* α-SnO (space group P4/nmm), under biaxial strain of -1.5% in the (001) plane: TPSS average DOS within approximately ±0.2 eV of the Fermi level 0.056 states/eV per atom
* Zn₂Mn₉MgO₁₆ (space group C2): PBE+U atomic volume 11 Å^3/atom
* In₃AlN₂As₂ (space group Pm): PET-OMAD-S (machine-learned potential) atomic volume 19 Å^3/atom
* Zn₂SSe (space group P3m1): TPSS atomic volume 22 Å^3/atom
* Hf₂LaKO₆ (space group Amm2): SCAN (remark: doubtful: it includes the strain energy of another functional's geometry) formation enthalpy -3.7 eV atom⁻¹
* GeSiO4 (space group Cc): PBE+U calculated min. direct gap 4.006 eV
* AlGaN₂ (space group R3m): HSE06@PBE calculated min. direct gap 1.383 eV
* cubic spinel In₂ZnO₄, under uniaxial strain of +1.2% in the [001] direction: PBE theoretical density 6.402 g/cc, average nearest-neighbor distance 2.102 angstrom, minimum distance from Zn to its nearest neighbors 2.061 angstrom, longest Zn bond length in the first coordination shell 2.061 angstrom, average Poisson strain -0.410 %
* Sn₂Si₃CGe₄ (space group R3m): PET-MAD-S 1.6 (machine-learned potential) arithmetic mean of the Voigt and Reuss shear moduli 30.43 GPa, polycrystalline Young's modulus (Hill) 80.06 GPa, C11 103.9 GPa, C12 56.51 GPa, C13 43.65 GPa, C33 162.1 GPa
* WHfO₅ (space group I4mm): PET-MAD-S 1.6 (machine-learned potential) lowest Γ-point phonon frequency excluding acoustic modes (imaginary reported as negative) -165.2 cm-1
* WS2 (space group P63/mmc), +3% shear strain between [11-20] and [0001]: PBE+D3(BJ) (remark: doubtful) effective mass of electrons 0.50 m_0
* Al₂PAs (space group C2): PET-MAD-S 1.6 (machine-learned potential) formation enthalpy -0.7 eV atom⁻¹
* cubic CsO₄Cl: PBEsol+D3(BJ) atomic volume 19 Å^3/atom [measured: volume = 21.01 Å³/atom (diffraction)]
* WZrCu₂O₆ (space group R3̄): PET-MAD-S 1.6 (machine-learned potential) B0 210 GPa
* SnPbNa₂ (space group P6₃/mmc): BLYP formation enthalpy -0.2 eV atom⁻¹
* Cu₃GeO₄ (space group Cm): PBE average DOS within approximately ±0.2 eV of the Fermi level 0.685 states/eV per atom, degree of spin polarisation around EF -5.08 %, largest single-site spin moment (m_max) 0.401 μ_B